Computed values

Crystal & Space group & System & observed & Functional & Result \\
\hline
Ti$_2$Mo$_2$CN & Imm2, #44 & (100) in-plane biaxial strain of -3% & - & DFT-r2SCAN & mean atomic volume 12.3 A^3/atom \\
PbV$_2$O$_6$ & Pmma, #51 & - & PbV2O6 (Pnma): formation enthalpy = -2.121 eV/atom (room-temperature solution calorimetry) & DFT-PBEsol & formation enthalpy -2.06 eV/atom \\
CV$_2$ & P$\bar{3}$m1, #164 & (11$\bar{2}$0) in-plane biaxial strain of -2% & unstrained CV2 (Pbcn): volume = 10.99 Å³/atom (diffraction) & GFN1-xTB (tight binding) & mean atomic volume 10.6 A^3/atom \\
Zr$_3$MoRu$_2$Si$_3$ & Amm2, #38 & ε_[001] = -1.5%, uniaxial & - & PET-MAD-S 1.6 (machine-learned potential) & mean atomic volume 16.0 A^3/atom \\